Calculated properties

According to GGA-PBEsol, Ni2Al5 (C2/m, monoclinic) has a calculated band gap of 0.0 eV. According to HSE06@PBE, Na2BiSbO4 (C2, monoclinic) has a calculated band gap of 2.0 eV. At the HSE06+D3(BJ)-ATM level, ordered Sn0.25Si0.75O2 (P2/m, monoclinic) shows a calculated band gap of 4.6 eV. At the GGA-PBE level, Co2PtNi (Cmmm) shows a calculated band gap of 0.0 eV. At the GGA-PBEsol level, the (100) HfZr2N3 surface (C2/m, monoclinic) (13.7 Å film) shows a calculated band gap of 0.0 eV. According to HSE06@PBE, wurtzite Si0.5Ge0.5 has a calculated band gap of 1.0 eV. In experiments on Si0.5Ge0.5 (alloy, amorphous), the optical gap is 1.43 eV (film, hydrogenated a-Si,Ge:H, about 50 at.% Ge, magnetron sputtered, Tauc plot). At the LDA level, a 2D sheet of HfSnSe4 (P2/m, monoclinic) (1 layer) shows a calculated band gap of 0.0 eV. At the GGA-PBEsol level, the (100) ordered CrP0.5As0.5 surface (Pmn2_1, orthorhombic) (7.8 Å film) (remark: doubtful) shows a calculated band gap of 0.0 eV. At the HSE06@PBE level, the (11-20) YNaOS surface (P3m1, trigonal) (6.4 Å film) shows a calculated band gap of 3.7 eV. According to TPSS, SnGe2CSi8 (C2, monoclinic) has a calculated band gap of 0.0 eV. According to r²SCAN, a 2D sheet of MgP2TiS6 (C2, monoclinic) (1 layer) (remark: not the ground state) has a calculated band gap of 0.4 eV. According to HSE06@PBE, the (111) diamond cubic silicon surface (15.8 Å film, hydrogen-capped) has a calculated band gap of 1.5 eV. In experiments on bulk Si (adamantine, Fd-3m), the band gap is 1.12 eV (300 K). According to r2SCAN+D3(BJ), ordered Cs0.5Rb0.5H (P4/mmm, tetragonal) has a calculated band gap of 2.4 eV. According to GGA-PBE, the (11-20) surface of PbSn (R-3m) (10.2 Å film) has a calculated band gap of 0.0 eV. According to HSEsol, Mg2ZnCuO4 (Pm, monoclinic) has a calculated band gap of 0.0 eV. At the HSE06 level, the (010) surface of Si2GeN4 (P21/m) (7.5 Å film) shows a calculated band gap of 2.1 eV. According to PBEsol+D3(BJ), orthorhombic barium bromide has a calculated band gap of 4.5 eV. At the HSE06@PBE level, a (0001)-oriented film of carbon dioxide (about 8 Å thick, with Se for the outermost O) shows a calculated band gap of 2.6 eV. According to LDA, a 2D sheet of SnSb2Te4 (R-3m, rhombohedral) (2 layers) has a calculated band gap of 0.4 eV. According to HSE06@PBE, the (001) Na2Be2O3 surface (P2_1/c, monoclinic) (9.8 Å film) has a calculated band gap of 4.6 eV. According to GGA-PBE, the (100) Co2HfSi2 surface (I4/mmm, tetragonal) (7.5 Å film) has a calculated band gap of 0.0 eV. At the r2SCAN+rVV10 level, Hf2ZrSTe3Se2 (Cm) shows a calculated band gap of 0.0 eV. According to rVV10, the (001) nickel monosilicide surface (Pmmn, orthorhombic) (9.4 Å film) has a calculated band gap of 0.0 eV. As measured, bulk NiSi (Pnma) has a band gap of 0 eV (a metal, no gap). At the WC level, the (10-10) silicon carbide surface (P6_3/mmc, hexagonal) (12.4 Å film) shows a calculated band gap of 0.0 eV. As measured, bulk SiC (phase not stated) has a band gap of 3.1 eV (polytype with 50% hexagonality). According to HSE06@PBE, the (110) cubic potassium fluorosilicate surface (Fm-3m, cubic) (8.6 Å film) has a calculated band gap of 8.9 eV. As measured, bulk K2SiF6 (Fm-3m) has an optical gap of 9.6 eV (powder, 7.3 K, exciton peak in synchrotron VUV luminescence excitation spectrum). At the GGA-PBE level, ZrSnSSe3 (Cm, monoclinic) shows a calculated band gap of 0.4 eV. According to GGA-PBE, the (11-20) surface of Zr2Co2PSb (R3m) (8.3 Å film) has a calculated band gap of 0.0 eV. At the GGA-PBEsol level, the (100) Re3Ir surface (I4/mmm, tetragonal) (5.8 Å film) shows a calculated band gap of 0.0 eV. According to HSE06@PBE, Li6AsPO8 (Pm, monoclinic) has a calculated band gap of 6.4 eV. At the GGA-PBEsol level, cadmium zirconate (R32, rhombohedral) shows a calculated band gap of 2.4 eV. According to HSE06@PBE, the (110) surface of orthorhombic tridymite (silicon dioxide) (C222_1, orthorhombic) (13.2 Å film) has a calculated band gap of 3.5 eV. Experimentally, bulk SiO2 (phase not stated) has a band gap of 9.0 eV (indirect). According to GGA-PBE, ordered Ti3In0.5Ga0.5 (P-6m2, hexagonal) has a calculated band gap of 0.0 eV.